First-principles data

IrCuMo4WTa (No. 25), under biaxial strain of +1% in the (010) plane; HISS; volume 15.3 Å³/atom
Pd2Ni2GeTi (No. 99); r2SCAN; energy of formation -0.36 eV/atom
Au8Ni (No. 139); PET-OMat-S (machine-learned potential); shear modulus (Hill average) 13.70 GPa; Young's modulus (Hill average) 39.80 GPa; elastic constant C11 151.9 GPa; elastic constant C12 125.7 GPa; elastic constant C13 137.9 GPa; elastic constant C33 147.6 GPa
Cu4AuRh (No. 47), under biaxial strain of -3% in the (001) plane; PET-OMAD-S (machine-learned potential); energy relative to the unstrained cell 13.90 meV/atom; mean in-plane stress, positive in tension -5.851 GPa
Li2YLuS4 (I-4m2); r2SCAN; onset of strong absorption (10 per μm) 3.432 eV; reflectance at 589 nm 19.49 %; refractive index at 589 nm 2.581; extinction coefficient at 589 nm 0.000; refractive index at 193 nm 2.136; extinction coefficient at 193 nm 1.373
Bi4Sr4K2RbCs (No. 107), under biaxial strain of +0.8% in the (001) plane; PBEsol; onset of strong absorption (10 per μm) 1.684 eV; reflectance at 589 nm 36.62 %; refractive index at 589 nm 3.732; extinction coefficient at 589 nm 1.078; refractive index at 193 nm 0.730; extinction coefficient at 193 nm 0.974
NbNi4 (R-3m); r2SCAN+rVV10; density of states within about 0.2 eV of the Fermi level 1.162 states/eV per atom; spin polarisation near the Fermi level -58.86 %; largest spin moment on one atom 0.829 μB
Mg3Cd3SSe5 (No. 156); mTASK; hole mass (harmonic mean over directions) 0.568 m_e
Cu6Se (No. 166); SevenNet-0 (machine-learned potential) (remark: doubtful: it relaxed to a cell whose proportions differ from the given one's by over 8%; without LO-TO splitting); top optical phonon 217 cm-1
NiIrPt (No. 156); HSE06; net moment 0.82 μB/atom
Y2TiIr3 (P4/mmm); LAK; energy of formation -0.94 eV/atom
Ag2P2Se7 (No. 12); HSE06; calculated band gap 0.00 eV
Tl3AsSe3 (R3m); PBEsol; volume 27.8 Å³/atom; vs lab value: volume 28.50 Å³/atom (diffraction)
Ga2Ru8TaZr5 (No. 10); HSE06; calculated band gap 0.00 eV
TiFe4Ir (F-43m); r2SCAN (remark: doubtful); net moment 1.69 μB/atom
Sc2BaTe4O12 (No. 2); sX-LDA; onset of strong absorption (10 per μm) 4.765 eV; reflectance at 589 nm 10.72 %; refractive index at 589 nm 1.973; extinction coefficient at 589 nm 0.000; refractive index at 193 nm 2.356; extinction coefficient at 193 nm 0.864
Zn6SSeTe4 (No. 8); PET-MAD-S 1.6 (machine-learned potential); energy of formation -0.56 eV/atom
Au2Ag3Pd5Mg2 (No. 8), at 7.5 gigapascals; WC; calculated band gap 0.00 eV
Sr2Pd3Ag4 (Fmmm); PBEsol; energy of formation -0.35 eV/atom
Ca2HfFeO6 (Fm-3m), on the lattice of Ba2HfFeO6; LDA; calculated band gap 0.00 eV
Y4C3 (No. 220); PBEsol; mean electron mass 0.12 m_e
MgSe2 (Pnnm); WC; volume 23.3 Å³/atom
Ru3Ti2Y (No. 123); MS-B86bl; calculated band gap 0.00 eV
α-Ta3Ge, under biaxial strain of +3% in the (001) plane; r2SCAN; calculated band gap 0.00 eV; vs lab value: unstrained Ta3Ge (phase not stated): band gap 0 eV (a metal, no gap)